First-principles data

[hybrid DFT (HSE06)] moganite (SiO2): theoretical direct band gap = 7.96 eV; vs measured: SiO2 (P42/mnm): optical gap = 8.75 eV (single crystal, 290 K, optical absorption threshold)
[hybrid DFT (HSE06)] VOF2 (Cc, monoclinic): theoretical direct band gap = 3.91 eV
[DFT (r2SCAN)] arsenopyrite-type FeAsSe: theoretical direct band gap = 0.74 eV; vs measured: band gap = 0.6 eV (arsenopyrite type, ceramic, thermal gap, from data at 600-900 K, resistivity versus temperature)
[r2SCAN+U] melilite-type K2CoV2O7: theoretical direct band gap = 2.78 eV
[HSE06+D3] AgAu5I6 (C2/m, monoclinic): theoretical direct band gap = 2.59 eV, density ρ = 8.21 g/cm^3, formation energy with respect to competing phases = 40 meV/atom
[hybrid DFT (HSE06)] Rb2AuAs (P3_121, trigonal): theoretical direct band gap = 1.40 eV
[hybrid DFT (HSE06)] double perovskite NaLa2TaO6: theoretical direct band gap = 5.86 eV
[DFT (r2SCAN)] CsRbHfO3 (P21/m): theoretical direct band gap = 4.46 eV
[hybrid DFT (HSE06)] BaHg2O2Cl2 (Cmmm, orthorhombic): theoretical direct band gap = 3.50 eV, density ρ = 6.39 g/cm^3, formation energy with respect to competing phases = 36 meV/atom
[DFT (r2SCAN)] CuUO4 (P2_1/c, monoclinic): theoretical direct band gap = 1.22 eV
[DFT (r2SCAN)] CsFe2As2 (I4/mmm, tetragonal): theoretical direct band gap = 0.41 eV
[HSE06+D3] BeGeF4 (R3, rhombohedral): theoretical direct band gap = 6.60 eV, density ρ = 2.57 g/cm^3, formation energy with respect to competing phases = 127 meV/atom
[hybrid DFT (HSE06)] Co2IO6 (R3, rhombohedral): theoretical direct band gap = 3.02 eV
[hybrid DFT (HSE06)] BeCO3 (P3121): theoretical direct band gap = 8.17 eV
[DFT (r2SCAN)] MgFeO(AsO4) (C2/c, monoclinic): theoretical direct band gap = 1.37 eV
[hybrid DFT (HSE06)] BaIn2Se4 (I422): theoretical direct band gap = 2.86 eV; vs measured: BaIn2Se4 (Fddd): band gap = 2.62 eV (single crystal, 11 K, optical energy gap)